Computed values

With MACE-MPA-0 (machine-learned potential), we obtain for CsGaO$_{6}$Re$_{2}$ in P4/mmm a Voigt–Reuss–Hill shear modulus of 57.97 GPa, a Young's modulus (Voigt–Reuss–Hill average) of 153.8 GPa, a stiffness matrix element C11 of 218.0 GPa, a stiffness matrix element C12 of 97.69 GPa, a stiffness matrix element C13 of 81.79 GPa and a stiffness matrix element C33 of 411.4 GPa.

Calculations on AlC$_{2}$Ta in P3m1 with PET-OMat-S (machine-learned potential) yield a Voigt–Reuss–Hill shear modulus of 49.52 GPa, a Young's modulus (Voigt–Reuss–Hill average) of 136.8 GPa, a stiffness matrix element C11 of 283.3 GPa, a stiffness matrix element C12 of 224.4 GPa, a stiffness matrix element C13 of 113.5 GPa and a stiffness matrix element C33 of 276.9 GPa.

Calculations on wurtzite InN with PBE yield a Voigt–Reuss–Hill shear modulus of 52.41 GPa, a Young's modulus (Voigt–Reuss–Hill average) of 137.4 GPa, a stiffness matrix element C11 of 198.5 GPa, a stiffness matrix element C12 of 93.29 GPa, a stiffness matrix element C13 of 75.78 GPa and a stiffness matrix element C33 of 204.9 GPa. In experiments on InN (P63mc), the C12 is 104 GPa (wurtzite, 300 K). In experiments on InN (P63mc), the C11 is 225 GPa (film, grazing-incidence inelastic x-ray scattering), the C13 is 108 GPa (film, grazing-incidence inelastic x-ray scattering) and the C33 is 265 GPa (film, grazing-incidence inelastic x-ray scattering).

Calculations on CsF$_{2}$Rb in P4/mmm with SevenNet-l3i5+D3(BJ) (machine-learned potential) yield a Voigt–Reuss–Hill shear modulus of 9.16 GPa, a Young's modulus (Voigt–Reuss–Hill average) of 24.85 GPa, a stiffness matrix element C11 of 42.17 GPa, a stiffness matrix element C12 of 36.49 GPa, a stiffness matrix element C13 of 7.20 GPa and a stiffness matrix element C33 of 73.75 GPa.

Calculations on rock salt AgBr in Fm-3m with PBEsol+D3(BJ) yield a Voigt–Reuss–Hill shear modulus of 11.47 GPa, a Young's modulus (Voigt–Reuss–Hill average) of 32.38 GPa, a stiffness matrix element C11 of 99.09 GPa, a stiffness matrix element C12 of 41.91 GPa and a stiffness matrix element C44 of 5.54 GPa. In experiments on AgBr (Fm-3m), the shear modulus is 9 GPa (rocksalt), the Young's modulus is 25.3 GPa, the C11 is 56.1 GPa (300 K), the C12 is 33 GPa (rock-salt, single crystal, 300 K) and the C44 is 7.25 GPa (single crystal).

Calculations on LaO$_{7}$Si$_{2}$Y in C2 with PBE yield a Voigt–Reuss–Hill shear modulus of 45.84 GPa, a Young's modulus (Voigt–Reuss–Hill average) of 122.4 GPa, a Poisson's ratio ν$_{H}$ in the Hill approximation of 0.335, a longitudinal wave speed c$_{L}$ in a polycrystal of 6.593 km s⁻¹ and a transverse wave speed c$_{T}$ in a polycrystalline solid of 3.281 km s⁻¹.

Calculations on CuGaS$_{2}$ in P3m1 with PET-MAD-S 1.6 (machine-learned potential) yield a Voigt–Reuss–Hill shear modulus of 30.91 GPa, a Young's modulus (Voigt–Reuss–Hill average) of 81.57 GPa and a ΔE (vs. I-42d phase) of 109.9 meV/atom.

Calculations on Br$_{2}$P$_{2}$Y$_{2}$Zn in R3m with PET-OMat-S (machine-learned potential) yield a Voigt–Reuss–Hill shear modulus of 11.31 GPa, a Young's modulus (Voigt–Reuss–Hill average) of 30.59 GPa, a stiffness matrix element C11 of 61.22 GPa, a stiffness matrix element C12 of 41.87 GPa, a stiffness matrix element C13 of 18.76 GPa and a stiffness matrix element C33 of 43.48 GPa.